[PET-MAD-S 1.6 (machine-learned potential)] SiPb (Iba2): cell volume per atom = 27.5 Å³/atom
[r²SCAN0] FrAlO2 (Fd-3m): cell volume per atom = 16.9 Å³/atom
[PBEsol] TiIrCu (Cmcm), under 5 GPa pressure: cell volume per atom = 13.4 Å³/atom
[N12] Co2NiCu3Sn6 (R-3), under 16 GPa pressure: cell volume per atom = 15.4 Å³/atom
[r2SCAN] BaMg2SbBi (P3m1): cell volume per atom = 33.3 Å³/atom
[AM05] BaAlAu2Ga (I-4m2): cell volume per atom = 22.5 Å³/atom
[r2SCAN] ZnSiAsSb (Cc): cell volume per atom = 24.3 Å³/atom
[HSE06] BaScMg2In2 (P-3m1): cell volume per atom = 29.0 Å³/atom
[r²SCAN+SOC] HfZrSnC (P-6m2): cell volume per atom = 17.7 Å³/atom
[HISS] AgFeS2 (I-4): cell volume per atom = 21.4 Å³/atom; vs measured: AgFeS2 (I-42d): volume = 20.04 Å³/atom (diffraction)
[CHGNet 0.3.0 (machine-learned potential)] Tl3In2Cl2Br3 (Cm), -2.4% (001) biaxial strain: cell volume per atom = 36.0 Å³/atom
[r²SCAN+SOC] Mo3Ag (Immm): cell volume per atom = 16.0 Å³/atom
[r²SCAN+D4] InGaSb2Se2 (Pm): cell volume per atom = 31.6 Å³/atom
[PBEsol] Sr3NbSn2O9 (P-3m1): cell volume per atom = 13.5 Å³/atom
[LDA] ScAgSe2 (P-3m1): cell volume per atom = 20.1 Å³/atom
[PBEsol] MgLa2ZrO6 (R-3): cell volume per atom = 13.0 Å³/atom
[LAK] CaCd2O3 (P-3m1): cell volume per atom = 13.8 Å³/atom
[r2SCAN] Sr3Hf3Sb2P4 (P-1): cell volume per atom = 25.1 Å³/atom
[PET-OMat-S (machine-learned potential)] K2Na2OSe (P4mm), -1.6% (100) biaxial strain: cell volume per atom = 23.0 Å³/atom
[HSE03] CoPt8 (I4/mmm), +1.5% biaxial strain in the (001) plane: cell volume per atom = 15.1 Å³/atom
[HISS+SOC] Au6As2O6SeS (R3): cell volume per atom = 19.3 Å³/atom
[vdW-DF3-opt1] Cu3AgIn (Cm): cell volume per atom = 14.4 Å³/atom
[r2SCAN] ordered Mo0.5W1.5Nb (P4/mmm): cell volume per atom = 16.5 Å³/atom
[LDA] PbHgSn2Se4 (C2/m): cell volume per atom = 25.1 Å³/atom